DFT results

compound; symmetry; case; method; volume [Å³/atom]; observed
triclinic ordered MgAgGaSe0.5S2.5; No. 1; -; HSE06 hybrid DFT; 22.7; -
cubic MgTiPtPd; No. 216; -; HSE12s; 15.5; -
tetragonal Pd2Au2Al; No. 139; -; AM05; 15.3; -
rhombohedral ordered InP0.6As0.2Sb0.2; No. 160; -; r2SCAN+D4; 27.8; -
cubic ZrPdCu4; No. 216; -; HSE06 hybrid DFT; 13.7; -
rhombohedral ordered Cd0.4Zn0.6S0.4Se0.6; No. 160; -2% equibiaxial strain in (11-20); HSE06 hybrid DFT; 23.5; -
Mn2YBiO6; R3; -; PET-OMat-S (machine-learned potential); 12.5; -
rhombohedral Sr2AuZn; No. 160; -; r2SCAN meta-GGA; 34.8; -
hexagonal BaAuIn; No. 187; -; PET-MAD-S 1.6 (machine-learned potential); 31.4; -
trigonal BaCdO2; No. 152; -; MACE-MPA-0 (machine-learned potential); 20.6; BaCdO2 (Pnma): volume = 16.86 Å³/atom (diffraction)
monoclinic LaSO3Cl; No. 11; -; DFT-LDA; 21.7; -
Ag5In; P-62m; -; optB88-vdW; 18.3; -
cubic MgZrRuRh; No. 216; -; r2SCAN-L; 16.2; -
A15 Ta3Au; Pm-3n; -0.5% uniaxial strain along [001]; r2SCAN meta-GGA; 17.6; unstrained Ta3Au (Pm-3n): volume = 17.78 Å³/atom (diffraction)
SrAl4O7; C2/c; +2% biaxial strain in the (001) plane; rigid-ion Morse (force field); 12.9; unstrained SrAl4O7 (C2/c): volume = 13.03 Å³/atom (diffraction)
AsN2F5; Immm; -; rVV10; 15.7; -